DFT results

| crystal | symmetry | system | theory | volume [Å³/atom] | experiment |
|---|---|---|---|---|---|
| Au2PbP2 | Cmcm | +1.5% (001) biaxial strain | PBEsol | 21.1 | unstrained Au2PbP2 (Cmcm): volume 20.64 Å³/atom (diffraction) |
| LuSc3O6 | R3 | - | MACE-MPA-0 (machine-learned potential) | 12.3 | - |
| Ag3Zn3Ga2 | P-6m2 | - | PBEsol | 15.6 | - |
| Mn2Co2N | Cmmm | - | PET-OMat-S (machine-learned potential) | 10.2 | - |